Computed values

Crystal  Space group  Case  Functional  Remark  Volume [Å³/atom]  experiment
corundum-type gallium(III) oxide  -  -  DFT-LDA  -  9.6  Ga2O3 (C2/m): volume = 10.44 Å³/atom (273 K, diffraction)
Ni2NBr  P-4m2  -  GGA-PBEsol  -  14.5  -
GaAlPSb  P3m1  -  GGA-PBEsol  -  24.4  -
rutile ZnF2  P42/mnm  -  DFT-LDA  -  11.2  volume = 11.55 Å³/atom (diffraction)
tetragonal thallium indium ditelluride  -  -  GGA-PBE  -  34.8  volume = 32.38 Å³/atom (diffraction)
Au2In  P63/mmc  -  GGA-PBEsol  -  18.5  -
Bi7Br3  C2/m  -  GGA-PBEsol  -  32.9  -
zinc-blende magnesium sulfide  -  -0.75% uniaxial strain parallel to [111]  PBE+D3(BJ)  -  22.2  unstrained MgS (Fm-3m): volume = 17.61 Å³/atom (diffraction)
tetragonal strontium carbide  I4/mmm  -  MACE-MPA-0 (machine-learned potential)  -  18.9  volume = 19.09 Å³/atom (diffraction)
pyrochlore lanthanum dititanate  Fd-3m  -  PET-OMAD-S (machine-learned potential)  -  12.8  La2Ti2O7 (P21): volume = 12.65 Å³/atom (diffraction)
Pb2TiTaO6  P4/mmm  -  GGA-PBE  -  13.2  -
molybdenum antimonide (Mo3Sb7)  Im-3m  +1% uniaxial strain parallel to [111]  PET-OMAD-S (machine-learned potential)  -  21.6  -
trigonal Te  P3221  -0.8% uniaxial strain along [11-20]  GGA-PBEsol  -  31.6  unstrained Te (P3121): volume = 33.99 Å³/atom (diffraction)
Sr2RuSnO6  I4/m  -  GGA-PBE  not the ground state  13.2  -
W3MoO12  P4  -  r²SCAN  -  13.5  -
Nb4ZnPbC2  P-6m2  -  MACE-MPA-0 (machine-learned potential)  -  15.8  -